crystal	symmetry	system	functional	total magnetic moment per atom [μB/atom]	experimental value
ZnEuSbF	#129	(1 0 1) face, 7.7-Å-thick slab	DFT-PBEsol	1.75	-
Ni<sub>2</sub>Fe	#63	-	DFT-PBEsol	1.30	Ni2Fe (alloy, Fm-3m): saturation moment per atom = 1.444 μB (2 K, SQUID)
Pb2FeNbO6	Fm-3m	-	DFT-HSE06	0.50	-
VCl3	C2/m	-	HSE06+D3(BJ)	0.50	-